Relaxed structures from a DFT study of B on O's site in Al2O3 (R-3c)

They can include metastable forms and reference structures, such as a clean host or a free molecule. Learned potentials proposed many of the starting structures, and made any amorphous part.

A periodic cell (Al32BO47, charge +4, atomic moments summing to 0.3 μB), relaxed in r2SCAN with forces of up to 0.13 eV/Å left:
80
Lattice="-4.7595 -8.2436 0 -9.5189 0 0 -4.7595 -2.7479 -8.6638" pbc="T T T"
Al -11.856 -3.997 -8.626
Al -14.267 -8.243 -8.427
Al -9.519 -8.248 -8.414
Al -7.133 -4.094 -8.403
O -13.337 -9.593 -7.572
O -11.146 -8.41 -7.577
O -15.923 -8.298 -7.593
O -13.56 -6.708 -7.558
O -8.822 -6.727 -7.588
O -6.148 -5.431 -7.561
O -8.86 -4.254 -7.56
O -11.133 -2.566 -7.647
O -8.582 -9.623 -7.534
O -11.194 -5.466 -7.466
O -6.412 -2.653 -7.542
O -13.102 -4.085 -7.208
Al -11.937 -7.068 -6.758
Al -9.524 -2.698 -6.799
Al -7.143 -6.842 -6.732
Al -4.808 -2.673 -6.703
B -11.909 -4.685 -6.446
Al -16.601 -9.504 -6.319
Al -9.479 -5.567 -6.267
Al -11.924 -9.672 -6.237
Al -14.364 -5.518 -6.211
O -10.743 -4.103 -5.67
O -15.024 -9.765 -5.4
O -10.229 -9.751 -5.377
O -12.638 -8.133 -5.407
O -7.869 -8.118 -5.421
O -15.222 -6.864 -5.397
O -10.476 -6.868 -5.422
O -7.877 -5.593 -5.418
O -12.628 -5.494 -5.434
O -5.439 -3.974 -5.392
O -8.162 -2.8 -5.412
Al -14.296 -8.213 -4.556
Al -9.494 -8.238 -4.567
Al -7.175 -4.131 -4.549
Al -11.927 -4.082 -4.255
Al -7.141 -6.866 -4.059
Al -11.864 -6.906 -4.036
Al -4.863 -2.723 -3.983
Al -9.476 -2.629 -4.001
O -8.79 -6.977 -3.25
O -13.541 -6.92 -3.279
O -8.669 -4.107 -3.278
O -4.008 -1.279 -3.254
O -10.946 -8.254 -3.249
O -6.205 -8.231 -3.229
O -11.194 -5.384 -3.212
O -6.432 -5.352 -3.242
O -3.867 -4.061 -3.18
O -11.134 -2.833 -3.218
O -6.489 -2.849 -3.238
O -8.777 -1.186 -3.241
Al -7.146 -1.338 -2.46
Al -9.513 -5.502 -2.402
Al -4.793 -5.491 -2.389
Al -2.37 -1.34 -2.389
Al -14.283 -8.206 -1.914
Al -9.496 -8.22 -1.924
Al -7.151 -4.1 -1.897
Al -11.901 -4.131 -1.788
O -7.857 -8.357 -1.063
O -12.617 -8.3 -1.11
O -10.234 -6.745 -1.091
O -5.484 -6.737 -1.076
O -8.062 -5.465 -1.069
O -10.253 -4.258 -1.074
O -7.896 -2.58 -1.06
O -5.661 -1.387 -1.099
O -12.847 -5.477 -1.047
O -5.511 -4.19 -1.041
O -3.048 -2.613 -1.05
O -10.38 -1.347 -1.021
Al -7.135 -6.856 -0.256
Al -11.878 -6.821 -0.267
Al -9.55 -2.817 -0.313
Al -4.683 -2.735 -0.305

A periodic cell (Al32BO47, charge +4, atomic moments summing to 0.5 μB), relaxed in r2SCAN with forces of up to 0.18 eV/Å left:
80
Lattice="-4.7595 -8.2436 0 -9.5189 0 0 -4.7595 -2.7479 -8.6638" pbc="T T T"
Al -14.266 -8.224 -8.413
Al -9.488 -8.174 -8.392
Al -11.873 -4.174 -8.392
Al -7.212 -4.101 -8.399
Al -4.763 -2.735 -8.297
O -13.366 -9.612 -7.587
O -8.584 -9.6 -7.626
O -15.931 -8.306 -7.617
O -11.149 -8.342 -7.616
O -13.547 -6.733 -7.584
O -6.23 -5.451 -7.621
O -13.536 -4.215 -7.621
O -11.205 -2.642 -7.58
O -6.43 -2.622 -7.645
O -8.781 -6.735 -7.538
O -10.974 -5.501 -7.536
O -8.812 -4.219 -7.538
Al -11.902 -6.887 -6.73
Al -7.117 -6.812 -6.733
Al -9.539 -2.729 -6.725
Al -16.644 -9.501 -6.383
Al -11.899 -9.643 -6.307
Al -14.255 -5.443 -6.297
Al -9.53 -5.495 -6.121
O -10.228 -9.774 -5.412
O -15.066 -9.731 -5.449
O -7.879 -8.156 -5.418
O -12.609 -8.144 -5.446
O -10.441 -6.904 -5.379
O -15.201 -6.82 -5.45
O -12.638 -5.57 -5.411
O -7.851 -5.583 -5.383
O -10.308 -3.99 -5.38
O -5.474 -3.952 -5.419
O -8.06 -2.74 -5.414
B -4.887 -2.744 -5.41
Al -14.286 -8.228 -4.707
Al -9.495 -8.28 -4.532
Al -11.889 -4.219 -4.451
Al -7.143 -4.082 -4.522
Al -11.876 -6.909 -4.096
Al -7.142 -6.836 -4.099
Al -9.542 -2.748 -4.103
O -6.215 -8.22 -3.291
O -13.541 -6.983 -3.289
O -8.813 -1.258 -3.29
O -10.99 -8.271 -3.208
O -8.786 -6.986 -3.244
O -11.176 -5.413 -3.212
O -6.391 -5.379 -3.212
O -8.607 -4.108 -3.244
O -3.825 -4.119 -3.206
O -6.429 -2.854 -3.185
O -11.205 -2.834 -3.249
O -4.018 -1.262 -3.206
Al -4.763 -2.742 -2.531
Al -9.509 -5.496 -2.418
Al -4.729 -5.542 -2.436
Al -7.213 -1.376 -2.429
Al -2.354 -1.305 -2.435
Al -14.281 -8.236 -2.156
Al -9.508 -8.183 -1.918
Al -11.857 -4.153 -1.887
Al -7.198 -4.127 -1.912
O -5.442 -4.121 -1.154
O -7.863 -8.362 -1.088
O -10.24 -6.752 -1.077
O -12.844 -5.487 -1.083
O -8.067 -5.487 -1.084
O -10.239 -4.223 -1.089
O -7.863 -2.612 -1.077
O -3.22 -2.644 -1.148
O -5.615 -1.454 -1.141
O -12.736 -8.33 -1.016
O -5.44 -6.856 -1.01
O -10.374 -1.277 -1.023
Al -11.857 -6.82 -0.279
Al -7.199 -6.845 -0.253
Al -9.507 -2.79 -0.249
Al -4.762 -2.738 -0.009

A periodic cell (Al32BO47, charge +3), relaxed in r2SCAN with forces of up to 0.15 eV/Å left:
80
Lattice="-4.7595 -8.2436 0 -9.5189 0 0 -4.7595 -2.7479 -8.6638" pbc="T T T"
Al -14.285 -8.237 -8.401
Al -9.488 -8.177 -8.399
Al -11.873 -4.183 -8.405
Al -7.219 -4.112 -8.393
Al -4.771 -2.746 -8.301
O -8.601 -9.606 -7.652
O -13.542 -4.237 -7.655
O -13.362 -9.613 -7.582
O -15.942 -8.347 -7.593
O -11.143 -8.348 -7.611
O -13.552 -6.745 -7.586
O -6.239 -5.465 -7.616
O -11.208 -2.664 -7.596
O -6.432 -2.631 -7.649
O -8.782 -6.741 -7.536
O -10.981 -5.51 -7.541
O -8.817 -4.217 -7.534
Al -11.908 -6.894 -6.725
Al -7.115 -6.866 -6.728
Al -9.55 -2.714 -6.724
Al -16.772 -9.659 -6.27
Al -11.835 -9.666 -6.277
Al -14.264 -5.43 -6.291
Al -9.527 -5.482 -6.108
O -10.154 -9.807 -5.407
O -15.071 -9.742 -5.443
O -12.596 -8.153 -5.444
O -7.885 -8.15 -5.41
O -10.438 -6.899 -5.381
O -15.197 -6.823 -5.448
O -12.643 -5.575 -5.419
O -7.836 -5.57 -5.385
O -10.312 -3.982 -5.386
O -5.395 -3.916 -5.422
O -8.047 -2.739 -5.414
B -4.621 -2.741 -5.414
Al -14.286 -8.24 -4.722
Al -12.014 -4.061 -4.561
Al -7.076 -4.056 -4.551
Al -9.505 -8.293 -4.538
Al -11.874 -6.855 -4.101
Al -7.148 -6.828 -4.104
Al -9.549 -2.765 -4.105
O -6.221 -8.211 -3.287
O -13.54 -6.979 -3.292
O -8.818 -1.259 -3.295
O -10.998 -8.257 -3.213
O -8.791 -6.975 -3.242
O -11.182 -5.373 -3.236
O -6.384 -5.372 -3.219
O -8.602 -4.108 -3.246
O -3.842 -4.115 -3.178
O -11.206 -2.812 -3.231
O -6.43 -2.846 -3.179
O -4.023 -1.24 -3.174
Al -4.77 -2.729 -2.528
Al -9.526 -5.485 -2.428
Al -4.729 -5.543 -2.43
Al -7.219 -1.366 -2.435
Al -2.353 -1.295 -2.423
Al -14.282 -8.23 -2.162
Al -9.512 -8.172 -1.918
Al -11.859 -4.157 -1.93
Al -7.206 -4.131 -1.926
O -7.869 -8.357 -1.078
O -10.252 -6.749 -1.076
O -12.842 -5.487 -1.083
O -8.071 -5.487 -1.083
O -10.251 -4.227 -1.088
O -5.452 -4.125 -1.143
O -7.87 -2.618 -1.087
O -3.225 -2.643 -1.14
O -5.621 -1.453 -1.141
O -12.741 -8.333 -1.026
O -5.452 -6.853 -1.021
O -10.381 -1.277 -1.024
Al -11.86 -6.816 -0.237
Al -7.207 -6.842 -0.238
Al -9.513 -2.801 -0.247
Al -4.763 -2.743 -0.002

A periodic cell (Al32BO47, charge +5), relaxed in r2SCAN with forces of up to 0.33 eV/Å left:
80
Lattice="-4.7595 -8.2436 0 -9.5189 0 0 -4.7595 -2.7479 -8.6638" pbc="T T T"
Al -14.258 -8.214 -8.424
Al -9.48 -8.182 -8.384
Al -11.866 -4.163 -8.389
Al -7.198 -4.099 -8.398
Al -4.745 -2.727 -8.282
O -13.377 -9.619 -7.599
O -8.566 -9.6 -7.594
O -15.919 -8.276 -7.636
O -11.16 -8.332 -7.625
O -13.53 -6.727 -7.591
O -6.217 -5.444 -7.616
O -13.525 -4.205 -7.595
O -11.2 -2.631 -7.567
O -6.413 -2.624 -7.603
O -8.778 -6.734 -7.545
O -10.963 -5.492 -7.543
O -8.799 -4.221 -7.542
Al -11.886 -6.865 -6.732
Al -7.115 -6.791 -6.739
Al -9.54 -2.749 -6.729
Al -11.99 -9.57 -6.361
Al -16.577 -9.441 -6.417
Al -14.231 -5.475 -6.318
Al -9.531 -5.506 -6.143
O -15.042 -9.726 -5.452
O -15.198 -6.817 -5.45
O -10.254 -9.713 -5.447
O -7.866 -8.167 -5.418
O -12.625 -8.122 -5.448
O -10.438 -6.905 -5.379
O -12.625 -5.557 -5.411
O -7.866 -5.603 -5.382
O -10.284 -3.997 -5.376
O -5.5 -4.012 -5.38
O -8.025 -2.74 -5.414
B -5.456 -2.741 -5.398
Al -14.289 -8.216 -4.686
Al -9.471 -8.245 -4.512
Al -7.234 -4.155 -4.469
Al -11.818 -4.279 -4.412
Al -11.874 -6.931 -4.091
Al -7.126 -6.857 -4.097
Al -9.54 -2.728 -4.1
O -6.203 -8.228 -3.286
O -13.536 -6.986 -3.284
O -11.198 -2.846 -3.261
O -8.799 -1.255 -3.288
O -10.976 -8.277 -3.214
O -8.77 -6.992 -3.24
O -11.161 -5.443 -3.194
O -6.402 -5.388 -3.204
O -8.617 -4.102 -3.23
O -3.808 -4.12 -3.237
O -6.407 -2.85 -3.229
O -4.006 -1.271 -3.233
Al -4.742 -2.748 -2.541
Al -9.499 -5.508 -2.405
Al -4.721 -5.538 -2.447
Al -7.198 -1.378 -2.431
Al -2.346 -1.314 -2.44
Al -14.271 -8.239 -2.141
Al -9.498 -8.189 -1.908
Al -11.852 -4.155 -1.87
Al -7.187 -4.13 -1.89
O -5.431 -4.117 -1.174
O -3.211 -2.646 -1.162
O -5.603 -1.457 -1.156
O -7.847 -8.368 -1.085
O -10.23 -6.754 -1.074
O -12.847 -5.487 -1.083
O -8.065 -5.487 -1.083
O -10.23 -4.221 -1.092
O -7.848 -2.607 -1.081
O -12.726 -8.33 -1.004
O -5.431 -6.861 -0.99
O -10.364 -1.275 -1.01
Al -11.852 -6.818 -0.296
Al -7.187 -6.844 -0.276
Al -9.499 -2.785 -0.259
Al -4.753 -2.734 -0.022

A periodic cell (Al32BO47, atomic moments summing to 0.6 μB), relaxed in r2SCAN with forces of up to 0.23 eV/Å left:
80
Lattice="-4.7595 -8.2436 0 -9.5189 0 0 -4.7595 -2.7479 -8.6638" pbc="T T T"
Al -9.539 -8.178 -8.46
Al -14.27 -8.236 -8.423
Al -11.883 -4.096 -8.405
Al -7.135 -4.106 -8.432
O -8.615 -9.515 -7.703
O -13.363 -9.608 -7.584
O -15.917 -8.3 -7.604
O -11.182 -8.336 -7.595
O -13.548 -6.715 -7.586
O -8.776 -6.722 -7.593
O -10.973 -5.477 -7.562
O -6.179 -5.453 -7.583
O -8.778 -4.218 -7.588
O -11.121 -2.596 -7.65
O -6.43 -2.608 -7.605
O -13.442 -4.099 -7.378
Al -4.809 -2.539 -6.802
Al -11.899 -6.866 -6.728
Al -7.121 -6.818 -6.739
Al -9.524 -2.754 -6.729
Al -16.631 -9.509 -6.365
Al -11.944 -9.611 -6.26
Al -9.507 -5.511 -6.254
Al -14.256 -5.444 -6.209
B -12.705 -2.949 -5.617
O -14.999 -9.724 -5.431
O -10.3 -9.705 -5.435
O -12.642 -8.161 -5.411
O -7.865 -8.104 -5.44
O -15.194 -6.86 -5.414
O -10.429 -6.895 -5.418
O -12.621 -5.714 -5.371
O -7.862 -5.611 -5.415
O -10.171 -4.054 -5.38
O -5.552 -4.033 -5.371
O -8.065 -2.745 -5.411
Al -14.287 -8.25 -4.577
Al -9.506 -8.276 -4.591
Al -7.176 -4.128 -4.555
Al -11.821 -4.272 -4.485
Al -11.901 -6.937 -4.089
Al -7.138 -6.877 -4.096
Al -4.786 -2.858 -4.083
Al -9.526 -2.755 -4.092
O -6.223 -8.266 -3.259
O -8.785 -7.007 -3.251
O -4.014 -1.322 -3.315
O -10.968 -8.273 -3.243
O -13.553 -7.014 -3.238
O -11.158 -5.446 -3.226
O -6.426 -5.4 -3.23
O -3.851 -4.17 -3.169
O -8.6 -4.128 -3.227
O -11.143 -2.891 -3.202
O -6.431 -2.871 -3.223
O -8.796 -1.278 -3.241
Al -9.51 -5.518 -2.401
Al -4.772 -5.53 -2.403
Al -7.146 -1.383 -2.398
Al -2.386 -1.395 -2.426
Al -14.284 -8.252 -1.929
Al -9.522 -8.249 -1.935
Al -11.917 -4.12 -1.902
Al -7.144 -4.118 -1.912
O -12.633 -8.362 -1.084
O -7.869 -8.36 -1.106
O -10.244 -6.759 -1.096
O -5.51 -6.756 -1.107
O -12.824 -5.486 -1.102
O -8.07 -5.491 -1.078
O -10.257 -4.249 -1.079
O -5.503 -4.216 -1.063
O -3.102 -2.624 -1.074
O -10.418 -1.367 -1.051
O -5.677 -1.378 -1.095
O -7.883 -2.623 -1.041
Al -11.911 -6.854 -0.293
Al -7.147 -6.863 -0.254
Al -9.543 -2.786 -0.256
Al -4.756 -2.722 -0.234

A periodic cell (Al76BO113, charge +3), relaxed in r2SCAN with forces of up to 0.11 eV/Å left:
190
Lattice="7.1392 9.6176 4.3319 11.8987 -1.3739 -4.3319 -4.7595 10.9915 -4.3319" pbc="T T T"
Al 7.133 9.611 -8.241
O 7.908 8.112 -7.643
O 5.451 9.705 -7.638
O 8.055 11.026 -7.64
Al 7.152 6.912 -6.284
Al 4.815 10.95 -6.271
Al 9.431 10.95 -6.27
O 8.788 4.239 -5.42
O 6.233 5.533 -5.416
O 10.962 5.495 -5.414
O 4.067 6.799 -5.418
O 8.771 6.791 -5.42
O 1.654 8.368 -5.413
O 6.507 8.446 -5.425
O 11.103 8.369 -5.417
O 3.871 9.622 -5.415
B 7.285 9.618 -5.415
O 6.508 10.791 -5.406
O 1.651 10.879 -5.42
O 11.106 10.87 -5.413
O 4.061 12.439 -5.412
O 8.777 12.44 -5.411
O 6.231 13.698 -5.414
O 10.972 13.737 -5.42
O 8.795 14.989 -5.414
Al 7.138 4.133 -4.579
Al 11.897 4.139 -4.575
Al 0.012 8.233 -4.575
Al 4.813 8.291 -4.559
Al 9.428 8.281 -4.561
Al 2.388 12.359 -4.581
Al 11.882 12.358 -4.581
Al 9.5 16.48 -4.576
Al 7.157 12.324 -4.547
Al 11.893 1.45 -4.082
Al 4.767 5.524 -4.097
Al 9.527 5.491 -4.091
Al -2.318 9.573 -4.086
Al 2.363 9.615 -4.091
Al 11.862 9.609 -4.098
Al 4.775 13.72 -4.095
Al 9.526 13.756 -4.091
Al 11.83 17.822 -4.081
O 8.052 -0.003 -3.258
O 10.444 4.101 -3.255
O 12.623 5.377 -3.253
O 0.721 6.987 -3.254
O 5.5 7.013 -3.251
O -1.456 8.218 -3.253
O 12.789 8.243 -3.25
O 0.7 9.514 -3.253
O 10.196 9.512 -3.264
O -1.656 13.632 -3.261
O 10.264 15.243 -3.254
O 15.014 15.218 -3.26
O 8.066 16.491 -3.254
O 12.839 16.508 -3.255
O 10.223 17.758 -3.251
O 10.258 1.233 -3.248
O 7.867 2.847 -3.247
O 12.643 2.872 -3.249
O 5.69 4.142 -3.247
O 3.117 5.408 -3.25
O 7.881 5.365 -3.248
O 10.234 6.976 -3.239
O 8.052 8.209 -3.191
O 3.295 8.256 -3.241
O 5.451 9.533 -3.193
O -1.701 11.098 -3.235
O 3.077 11.101 -3.246
O 7.91 11.122 -3.188
O 12.598 11.101 -3.249
O 5.7 12.344 -3.244
O 0.904 12.37 -3.246
O 10.45 12.393 -3.245
O 3.116 13.608 -3.248
O 7.881 13.628 -3.24
O 12.636 13.633 -3.247
O 5.5 15.206 -3.249
Al 7.133 9.625 -2.589
Al 9.518 2.725 -2.404
Al 14.292 2.745 -2.404
Al 4.768 2.767 -2.404
Al 7.133 6.791 -2.416
Al 11.898 6.848 -2.417
Al -2.382 6.853 -2.404
Al 2.356 6.878 -2.416
Al -0.03 11.005 -2.404
Al 4.688 11.033 -2.417
Al 9.583 11.037 -2.412
Al 14.252 10.991 -2.404
Al 2.386 15.094 -2.405
Al 7.154 15.131 -2.415
Al 11.917 15.126 -2.406
Al 9.508 19.248 -2.403
Al 4.763 0.012 -1.926
Al 2.397 4.148 -1.93
Al 7.148 4.098 -1.926
Al 11.897 4.102 -1.92
Al 4.677 8.25 -1.923
Al 9.55 8.173 -1.923
Al 14.242 8.248 -1.93
Al -0.025 8.256 -1.919
Al 2.348 12.365 -1.926
Al 7.179 12.433 -1.917
Al 11.91 12.389 -1.926
Al 16.64 12.364 -1.925
Al 0.004 16.476 -1.927
Al 4.768 16.455 -1.932
Al 9.537 16.5 -1.919
O 6.435 8.261 -1.185
O 8.663 9.689 -1.182
O 6.312 10.903 -1.183
O 4.025 1.485 -1.089
O 6.22 2.746 -1.081
O 1.445 2.764 -1.113
O -0.738 3.98 -1.085
O 4.036 4.016 -1.078
O 8.795 3.988 -1.081
O 1.646 5.613 -1.088
O 6.406 5.635 -1.083
O 11.171 5.596 -1.09
O 15.955 5.618 -1.086
O 8.583 6.849 -1.055
O 3.835 6.877 -1.075
O 13.349 6.866 -1.088
O 1.631 8.137 -1.089
O 11.159 8.134 -1.078
O 15.916 8.116 -1.114
O 4.012 9.748 -1.054
O 13.536 9.733 -1.078
O 1.424 10.995 -1.081
O 10.95 10.977 -1.083
O 15.732 10.988 -1.091
O 4.049 12.24 -1.081
O 8.81 12.259 -1.051
O 13.544 12.258 -1.081
O 1.642 13.844 -1.081
O 6.413 13.848 -1.073
O 11.183 13.871 -1.081
O 3.835 15.1 -1.079
O 8.605 15.125 -1.089
O 1.651 16.374 -1.093
O 6.412 16.375 -1.089
O 4.046 17.97 -1.117
O 6.19 19.255 -1.083
Al 2.416 1.445 -0.245
Al 4.749 5.5 -0.238
Al 9.536 5.462 -0.24
Al 2.334 9.618 -0.239
Al 11.895 9.61 -0.237
Al 16.574 9.616 -0.243
Al 4.763 13.742 -0.237
Al 9.537 13.776 -0.238
Al 2.417 17.79 -0.25
Al 7.136 9.616 -0.117
Al 4.772 2.76 0.249
Al 2.366 6.867 0.235
Al 11.904 6.863 0.235
Al 14.257 11 0.248
Al 2.378 15.089 0.246
Al 7.14 15.124 0.235
Al 7.168 6.815 0.255
Al 4.691 10.989 0.255
Al 9.545 11.047 0.257
O 5.499 4.252 1.078
O 3.315 5.51 1.089
O 8.072 5.471 1.087
O 10.256 6.737 1.073
O 5.516 6.809 1.083
O 3.079 8.357 1.074
O 7.866 8.351 1.082
O 12.603 8.362 1.089
O 5.674 9.618 1.083
O 10.378 9.62 1.083
O 3.074 10.88 1.087
O 7.867 10.884 1.083
O 12.601 10.882 1.079
O 5.514 12.423 1.083
O 10.26 12.501 1.09
O 3.308 13.717 1.08
O 8.072 13.761 1.075
O 5.491 14.978 1.089
Al 4.694 8.245 1.91
Al 9.546 8.191 1.909
Al 7.167 12.42 1.91
Al 7.136 9.619 2.283
O 6.313 8.332 3.348
O 8.664 9.546 3.346
O 6.436 10.974 3.35

A periodic cell (Al76BO113, charge +5), relaxed in r2SCAN:
190
Lattice="7.1392 9.6176 4.3319 11.8987 -1.3739 -4.3319 -4.7595 10.9915 -4.3319" pbc="T T T"
Al 7.145 9.629 -8.24
O 7.911 8.15 -7.568
O 5.463 9.705 -7.588
O 8.073 11.03 -7.581
Al 4.633 11.037 -6.353
Al 9.619 11.173 -6.406
Al 7.171 6.846 -6.311
O 8.784 4.236 -5.421
O 6.226 5.528 -5.413
O 10.959 5.492 -5.406
O 4.025 6.763 -5.415
O 8.773 6.801 -5.406
O 1.653 8.366 -5.411
O 6.393 8.351 -5.383
O 11.119 8.353 -5.409
O 3.884 9.619 -5.416
B 6.417 9.617 -5.392
O 1.652 10.879 -5.423
O 6.398 10.883 -5.444
O 11.124 10.889 -5.421
O 8.779 12.432 -5.422
O 4.024 12.466 -5.416
O 6.225 13.697 -5.415
O 10.971 13.741 -5.43
O 8.793 14.991 -5.414
Al 7.128 4.122 -4.581
Al 11.907 4.133 -4.577
Al 0.002 8.231 -4.579
Al 2.369 12.371 -4.569
Al 11.901 12.379 -4.569
Al 9.506 16.484 -4.577
Al 4.629 8.192 -4.483
Al 7.175 12.387 -4.518
Al 9.616 8.063 -4.425
Al 11.888 1.451 -4.069
Al 9.519 5.414 -4.084
Al 4.756 5.484 -4.092
Al -2.321 9.585 -4.063
Al 2.331 9.641 -4.089
Al 11.89 9.621 -4.093
Al 4.764 13.73 -4.088
Al 9.543 13.76 -4.09
Al 11.835 17.822 -4.073
O 8.02 -0.016 -3.274
O 10.225 1.242 -3.257
O 7.861 2.847 -3.252
O 10.451 4.084 -3.251
O 3.109 5.403 -3.251
O 7.875 5.36 -3.251
O 0.717 6.986 -3.253
O 8.07 8.206 -3.251
O 0.693 9.516 -3.252
O 10.198 9.48 -3.298
O 7.912 11.084 -3.261
O 12.601 11.104 -3.251
O 5.705 12.345 -3.254
O 10.452 12.386 -3.255
O -1.642 13.706 -3.306
O 10.264 15.24 -3.26
O 15.026 15.225 -3.255
O 8.066 16.484 -3.251
O 12.643 2.875 -3.247
O 5.69 4.132 -3.25
O 12.627 5.371 -3.248
O 10.248 6.904 -3.193
O 5.465 6.998 -3.243
O -1.455 8.223 -3.243
O 12.786 8.239 -3.248
O 3.264 8.266 -3.226
O 5.467 9.535 -3.25
O -1.699 11.131 -3.201
O 3.076 11.105 -3.248
O 0.9 12.378 -3.249
O 3.112 13.611 -3.244
O 7.889 13.62 -3.243
O 12.638 13.634 -3.249
O 5.498 15.204 -3.246
O 12.846 16.505 -3.243
O 10.224 17.752 -3.247
Al 7.147 9.607 -2.583
Al 9.507 2.747 -2.403
Al 4.764 2.764 -2.415
Al 14.291 2.831 -2.418
Al -2.361 6.842 -2.41
Al 7.127 6.791 -2.429
Al 11.928 6.836 -2.39
Al 2.345 6.861 -2.405
Al -0.007 10.999 -2.403
Al 4.692 11.033 -2.425
Al 9.579 11.026 -2.435
Al 14.254 10.993 -2.411
Al 2.389 15.099 -2.403
Al 7.145 15.128 -2.411
Al 11.909 15.115 -2.407
Al 9.472 19.218 -2.411
Al 4.757 0.012 -1.929
Al 2.4 4.148 -1.936
Al 7.141 4.102 -1.924
Al 11.889 4.105 -1.916
Al -0.01 8.239 -1.931
Al 4.68 8.245 -1.895
Al 9.545 8.167 -1.868
Al 14.245 8.254 -1.928
Al 2.357 12.375 -1.921
Al 7.172 12.428 -1.911
Al 11.905 12.378 -1.925
Al 16.643 12.358 -1.93
Al 0.018 16.486 -1.929
Al 4.764 16.459 -1.922
Al 9.512 16.481 -1.93
O 6.443 8.275 -1.218
O 8.654 9.681 -1.205
O 6.323 10.893 -1.21
O 4.028 1.489 -1.092
O 1.438 2.764 -1.111
O 6.215 2.75 -1.084
O -0.737 3.975 -1.082
O 4.042 4.025 -1.09
O 8.792 3.995 -1.084
O 1.649 5.609 -1.087
O 6.406 5.644 -1.087
O 11.175 5.591 -1.075
O 15.963 5.624 -1.083
O 8.575 6.85 -1.056
O 3.829 6.882 -1.074
O 13.355 6.869 -1.082
O 1.632 8.137 -1.088
O 11.161 8.127 -1.074
O 15.926 8.118 -1.105
O 4.022 9.749 -1.066
O 13.532 9.734 -1.081
O 1.425 10.998 -1.084
O 10.94 10.961 -1.098
O 15.725 10.989 -1.098
O 4.056 12.237 -1.084
O 8.804 12.242 -1.071
O 13.539 12.255 -1.085
O 1.647 13.85 -1.081
O 6.411 13.845 -1.077
O 11.178 13.856 -1.084
O 3.836 15.104 -1.073
O 8.594 15.114 -1.094
O 1.655 16.377 -1.089
O 6.408 16.375 -1.086
O 4.042 17.984 -1.096
O 6.183 19.266 -1.07
Al 2.411 1.45 -0.299
Al 16.575 9.623 -0.275
Al 2.413 17.794 -0.254
Al 4.751 5.509 -0.245
Al 9.535 5.459 -0.232
Al 2.338 9.618 -0.24
Al 11.892 9.608 -0.24
Al 4.764 13.742 -0.24
Al 9.527 13.766 -0.246
Al 7.134 9.62 -0.117
Al 4.797 2.784 0.223
Al 2.364 6.88 0.234
Al 11.898 6.853 0.246
Al 14.239 11.008 0.232
Al 2.386 15.09 0.245
Al 7.14 15.121 0.233
Al 7.173 6.808 0.264
Al 4.688 10.992 0.258
Al 9.546 11.046 0.253
O 5.504 4.266 1.074
O 3.325 5.54 1.084
O 8.076 5.473 1.093
O 10.251 6.736 1.08
O 5.523 6.822 1.082
O 3.079 8.367 1.074
O 7.865 8.353 1.083
O 12.588 8.356 1.091
O 5.674 9.62 1.083
O 10.37 9.618 1.084
O 3.073 10.879 1.083
O 7.866 10.882 1.084
O 12.593 10.878 1.075
O 5.516 12.417 1.085
O 10.255 12.497 1.083
O 3.312 13.719 1.078
O 8.074 13.758 1.069
O 5.497 14.973 1.09
Al 4.689 8.246 1.907
Al 9.547 8.187 1.914
Al 7.17 12.427 1.902
Al 7.135 9.616 2.286
O 6.324 8.341 3.377
O 8.658 9.554 3.371
O 6.443 10.964 3.382
